DFT results

K2MnGe3O8 (R3m) was studied in HSE06, where its Young's modulus E from the HSE06 hybrid functional equals 82 GPa, its modulus of rigidity (G) equals 31 GPa, its B equals 86 GPa and its P-wave velocity V<sub>P</sub> equals 5.577 km s⁻¹.
Within HSE06, Hf3GeO8 (I-42m) is found to have a Young's modulus E from the HSE06 hybrid functional of 140 GPa, a G<sub>HSE06</sub> of 50 GPa, a HSE06 bulk modulus of 228 GPa and an acoustic impedance of 52.77 MRayl.
Within HSE06, triclinic copper metavanadate (P-1) is found to have a Young's modulus E from the HSE06 hybrid functional of 76 GPa, a modulus of rigidity (G) of 31.4 GPa and a modulus of rigidity for the most compliant shear plane and direction of 12.2 GPa.
zircon-type cerium(IV) silicate was studied in HSE06, where its Young's modulus E from the HSE06 hybrid functional equals 175 GPa, its G<sub>HSE06</sub> equals 66 GPa, its HSE06 bulk modulus equals 177 GPa and its specific modulus of elasticity equals 34.1 GPa cm³/g. In experiments on it, the bulk modulus is 171 GPa (zircon, powder, 300 K, high-pressure synchrotron XRD).
Within HSE06, YBO3 (Pnma) is found to have a Young's modulus E from the HSE06 hybrid functional of 114 GPa, a modulus of rigidity (G) of 42.3 GPa and a B of 126 GPa. In the lab, YBO3 (monoclinic pseudo-vaterite, C2/c) shows a bulk modulus of 164 GPa (high-pressure powder XRD).
Within HSE06, orthorhombic LiSrAs (Pnma) is found to have a Young's modulus E from the HSE06 hybrid functional of 70 GPa, a modulus of rigidity (G) of 29 GPa, a HSE06 bulk modulus of 41 GPa and a Poisson ratio of the polycrystal of 0.215.
Within HSE06, orthorhombic Bi<sub>24</sub>V<sub>2</sub>O<sub>41</sub> (P222) is found to have a Young's modulus E from the HSE06 hybrid functional of 62 GPa, a modulus of rigidity (G) of 24.2 GPa, a HSE06 bulk modulus of 49 GPa and a Poisson ratio of the polycrystal of 0.286.
V6O13 (P-1) was studied in HSE06, where its Young's modulus E from the HSE06 hybrid functional equals 190 GPa, its G<sub>HSE06</sub> equals 73 GPa and its B equals 162.4 GPa.
Within HSE06, double perovskite LiLa<sub>2</sub>NbO<sub>6</sub> is found to have a Young's modulus E from the HSE06 hybrid functional of 142 GPa, a modulus of rigidity (G) of 56 GPa, a B of 102.9 GPa and a modulus of rigidity for the most compliant shear plane and direction of 32.5 GPa.
orthorhombic LiSrSb (Pnma) was studied in HSE06, where its Young's modulus E from the HSE06 hybrid functional equals 66 GPa, its modulus of rigidity (G) equals 27.6 GPa, its HSE06 bulk modulus equals 36 GPa and its Poisson ratio of the polycrystal equals 0.192.
Within HSE06, tetragonal AgGa<sub>5</sub>S<sub>8</sub> (P-42m) is found to have a Young's modulus E from the HSE06 hybrid functional of 59 GPa, a modulus of rigidity (G) of 23 GPa, a B of 41 GPa, a modulus of rigidity for the most compliant shear plane and direction of 13.0 GPa and a minimum Poisson's ratio ν<sub>min</sub> of -0.046.
Within HSE06, orthorhombic BaCr<sub>2</sub>O<sub>4</sub> (Pmmn) is found to have a Young's modulus E from the HSE06 hybrid functional of 140 GPa, a G<sub>HSE06</sub> of 53 GPa and a B of 131.3 GPa.
Within HSE06, Li5Mn6O12 (P1) is found to have a Young's modulus E from the HSE06 hybrid functional of 150 GPa, a G<sub>HSE06</sub> of 60 GPa, a HSE06 bulk modulus of 101 GPa and a specific modulus of elasticity of 35.5 GPa cm³/g.
hexagonal BaSn<sub>3</sub>O<sub>4</sub> (P-62c) was studied in HSE06, where its Young's modulus E from the HSE06 hybrid functional equals 54 GPa, its modulus of rigidity (G) equals 21 GPa, its B equals 38 GPa and its θ<sub>Debye</sub> equals 234.1 K.
In2GeSe (I-42d) was studied in HSE06, where its Young's modulus E from the HSE06 hybrid functional equals 58 GPa, its G<sub>HSE06</sub> equals 23 GPa and its B equals 47.9 GPa.
monoclinic Y<sub>2</sub>VO<sub>5</sub> (C2/c) was studied in HSE06, where its Young's modulus E from the HSE06 hybrid functional equals 128 GPa, its modulus of rigidity (G) equals 50.7 GPa and its HSE06 bulk modulus equals 90 GPa.
Within HSE06, hexagonal Zn<sub>2</sub>Mo<sub>3</sub>O<sub>8</sub> (P6<sub>3</sub>mc) is found to have a Young's modulus E from the HSE06 hybrid functional of 205 GPa, a modulus of rigidity (G) of 78 GPa, a B of 191 GPa and a P-wave velocity V<sub>P</sub> of 6.8 km s⁻¹.
orthorhombic MgVO<sub>3</sub> (Cmcm) was studied in HSE06, where its Young's modulus E from the HSE06 hybrid functional equals 106 GPa, its modulus of rigidity (G) equals 39 GPa, its B equals 121 GPa and its modulus of rigidity for the most compliant shear plane and direction equals 21.3 GPa.
Within HSE06, pyrochlore Y<sub>2</sub>Mn<sub>2</sub>O<sub>7</sub> is found to have a Young's modulus E from the HSE06 hybrid functional of 316 GPa, a modulus of rigidity (G) of 126.1 GPa and a HSE06 bulk modulus of 213 GPa.
tetragonal Ga<sub>2</sub>SiTe (I-42d) was studied in HSE06, where its Young's modulus E from the HSE06 hybrid functional equals 87 GPa, its modulus of rigidity (G) equals 35.1 GPa, its HSE06 bulk modulus equals 56 GPa and its Poisson ratio of the polycrystal equals 0.242.
monoclinic In<sub>2</sub>Sn<sub>3</sub>S<sub>7</sub> (P2<sub>1</sub>/m) was studied in HSE06, where its Young's modulus E from the HSE06 hybrid functional equals 56 GPa, its modulus of rigidity (G) equals 23 GPa, its HSE06 bulk modulus equals 35 GPa and its Poisson ratio of the polycrystal equals 0.230.
Within HSE06, trigonal Mg<sub>3</sub>Nb<sub>6</sub>O<sub>11</sub> (P-3m1) is found to have a Young's modulus E from the HSE06 hybrid functional of 255 GPa, a G<sub>HSE06</sub> of 99 GPa and a B of 202 GPa.
Within HSE06, rhombohedral Mg<sub>3</sub>Ni<sub>3</sub>MnO<sub>8</sub> (R-3m) is found to have a Young's modulus E from the HSE06 hybrid functional of 258 GPa, a modulus of rigidity (G) of 103.6 GPa, a B of 168 GPa and a modulus of rigidity for the most compliant shear plane and direction of 98.1 GPa.
Within HSE06, tetragonal Mg<sub>4</sub>VO<sub>5</sub> (I4/m) is found to have a Young's modulus E from the HSE06 hybrid functional of 306 GPa, a G<sub>HSE06</sub> of 127 GPa, a HSE06 bulk modulus of 171 GPa and an acoustic impedance of 36.98 MRayl.
rhombohedral Li<sub>2</sub>MnV<sub>3</sub>O<sub>8</sub> (R3) was studied in HSE06, where its Young's modulus E from the HSE06 hybrid functional equals 139 GPa, its modulus of rigidity (G) equals 52.7 GPa and its HSE06 bulk modulus equals 125 GPa.
Within HSE06, Gd2HgO4 (C2/m) is found to have a Young's modulus E from the HSE06 hybrid functional of 130 GPa, a G<sub>HSE06</sub> of 50 GPa and a B of 113.2 GPa.
rhombohedral Y<sub>3</sub>VO<sub>6</sub> (R-3) was studied in HSE06, where its Young's modulus E from the HSE06 hybrid functional equals 162 GPa, its modulus of rigidity (G) equals 61 GPa and its HSE06 bulk modulus equals 161 GPa.
Within HSE06, spinel tin(IV) nitride (Fd-3m) is found to have a Young's modulus E from the HSE06 hybrid functional of 282 GPa, a modulus of rigidity (G) of 111.6 GPa, a HSE06 bulk modulus of 197 GPa and a Poisson ratio of the polycrystal of 0.262. When Sn3N4 (Fd-3m) is measured, the shear modulus is 64 GPa (γ, spinel, nanoindentation) and the bulk modulus is 149 GPa (γ, spinel, equation of state).
Within HSE06, paramontroseite vanadium dioxide is found to have a Young's modulus E from the HSE06 hybrid functional of 199 GPa, a G<sub>HSE06</sub> of 78 GPa and a B of 153.2 GPa. In the lab, VO2 (monoclinic M1, P21/c) shows a bulk modulus of 194 GPa (single crystal, 300 K, single-crystal XRD equation of state).
In2BiP (I-42d) was studied in HSE06, where its Young's modulus E from the HSE06 hybrid functional equals 62 GPa, its G<sub>HSE06</sub> equals 24 GPa and its B equals 49.2 GPa.
Within HSE06, monoclinic PbTi<sub>3</sub>O<sub>7</sub> (P2<sub>1</sub>/m) is found to have a Young's modulus E from the HSE06 hybrid functional of 190 GPa, a modulus of rigidity (G) of 74 GPa, a HSE06 bulk modulus of 149 GPa and a Poisson ratio of the polycrystal of 0.287.
Within HSE06, monoclinic lanthanum chromate(V) (P2<sub>1</sub>/c) is found to have a Young's modulus E from the HSE06 hybrid functional of 113 GPa, a modulus of rigidity (G) of 43 GPa, a B of 103 GPa and a modulus of rigidity for the most compliant shear plane and direction of 28.3 GPa.